DFT results

r2SCAN+U+rVV10 run on Co3O2(TeO3) in P1 finished: density = 5.73 g/cm3, energy relative to competing phases = 67 meV/atom, total DOS at the Fermi energy = 0.12 per eV per atom
r2SCAN run on Re3B (10-14) surface in R-3c finished: work function = 4.66 eV
HSE06 run on La2Tc3O9 in Pmma finished: calculated VBM–CBM gap = 2.52 eV
r2SCAN+U run on Cr2(OH)3Cl3 in Cm (remark: the magnetic order is undecided) finished: maximum atomic magnetic moment μ_max = 2.44 μ_B, saturation magnetic polarisation Js = 0.45 T, E(lowest non-FM order) − E(FM) = 0.0 meV per magnetic atom
HSE06 run on cubic BP finished: calculated VBM–CBM gap = 1.96 eV; vs experiment: band gap 2.0 eV (298 K)
PBEsol run on Ti2RuAl in P4/mmm finished: bulk modulus = 160 GPa
r2SCAN run on KBaNb2O6 (100) surface in Fm-3m finished: surface formation energy = 1.08 J m-2
r2SCAN+U run on Ni3InIO8 in R-3m finished: maximum atomic magnetic moment μ_max = 1.68 μ_B, saturation magnetic polarisation Js = 0.00 T, E(lowest non-FM order) − E(FM) = -4.4 meV per magnetic atom
r2SCAN run on ScIr2 in P63/mmc finished: E_form = -0.85 eV per atom; vs experiment: ScIr2 (Fd-3m): formation enthalpy -0.687 eV per atom (by direct synthesis calorimetry)
r2SCAN run on PbTiO3 in Pbcm finished: density = 5.93 g/cm3, energy relative to competing phases = 54 meV/atom, cohesive energy = 5.70 eV per atom; vs experiment: PbTiO3 (P4mm): density 7.96 g/cm³
DD-r2SCANH with spin-orbit coupling run on RbTlI2Br2 in Pnna finished: calculated VBM–CBM gap = 3.77 eV
r2SCAN run on WRe3C4 in P-6m2 finished: volume per atom = 10.1 Å^3/atom
r2SCAN run on SrRuO5 in P21/c finished: density = 4.19 g/cm3, cohesive energy = 4.70 eV per atom
r2SCAN run on Co8NiGe in Cmmm finished: shear modulus = 85 GPa, modulus of elasticity in tension = 222 GPa
r2SCAN+U run on InTi2RuO5 in Pmma, no spin finished: volume per atom = 13.1 Å^3/atom
r2SCAN+rVV10 run on CsBa3PbBi (010) surface in Pmc21 finished: E_vac − E_VBM = 1.63 eV